Q: What does SOGGA give for RuRh4Al5 intermetallic in P4/mmm?
A: The average volume per atom is 13.1 A^3/atom.

Q: What does PBEsol give for KCuSe (potassium copper selenide) in Cmcm?
A: The average volume per atom is 26.9 A^3/atom.
Experimentally, KCuSe (P63/mmc) has a volume of 24.06 Å³/atom (diffraction).

Q: What does PET-OMat-S (machine-learned potential) give for AlGa2PAs2 in I-4m2?
A: The average volume per atom is 22.7 A^3/atom.

Task: estimate the r²SCAN+rVV10 result for WGe2 (tungsten digermanide) in I4/mmm (+2% biaxial strain in the (001) plane).
Answer: average volume per atom 15.4 A^3/atom

Task: estimate the N12 result for InAl3P3Bi in P3m1 (at 3 GPa).
Answer: average volume per atom 22.6 A^3/atom

Q: What does r²SCAN give for SrTaNO2 in Ima2?
A: The average volume per atom is 13.1 A^3/atom.

Task: estimate the r²SCAN result for K6Hg3O in C2/m (at 2 GPa).
Answer: average volume per atom 31.2 A^3/atom

Task: estimate the PBEsol result for ScTiB4 (scandium titanium boride) in P6/mmm.
Answer: average volume per atom 9.1 A^3/atom

Q: What does PBEsol+D3(BJ) give for Cd2Hg3Te5 in R3m?
A: The average volume per atom is 33.4 A^3/atom.

Task: estimate the PBEsol result for SnZnCuAgTe4 in I-4.
Answer: average volume per atom 29.5 A^3/atom

Task: estimate the r²SCAN+D3(BJ)-ATM result for CaCuF6 in R-3 (-1.6% biaxial strain in the (0001) plane).
Answer: average volume per atom 12.4 A^3/atom

Task: estimate the r²SCAN result for Cr3Co4Zn in R-3m.
Answer: average volume per atom 11.3 A^3/atom